With SevenNet-0 (machine-learned potential), we obtain for rhombohedral silver aluminate (space group R3m) (at 4.5 GPa) a mean atomic volume of 10.8 Å^3/atom. When AgAlO2 (P63/mmc) at ambient pressure is measured, the volume is 11.09 Å³/atom (diffraction). Calculations on rhombohedral ScYLu₂O₆ (space group R32) (at 4.5 GPa) with PBE yield a calculated band gap of 3.01 eV. Calculations on orthorhombic ordered AlP₀.₂₅As₀.₇₅ (space group Pmm2) with PBEsol yield a shear sound speed (polycrystalline) of 3.474 km s⁻¹ and a Debye temperature (elastic) of 408.9 K. With PBE, we obtain for monoclinic Cd₅Mg₅S₂Se₈ (space group Cm) a mean atomic volume of 27.5 Å^3/atom.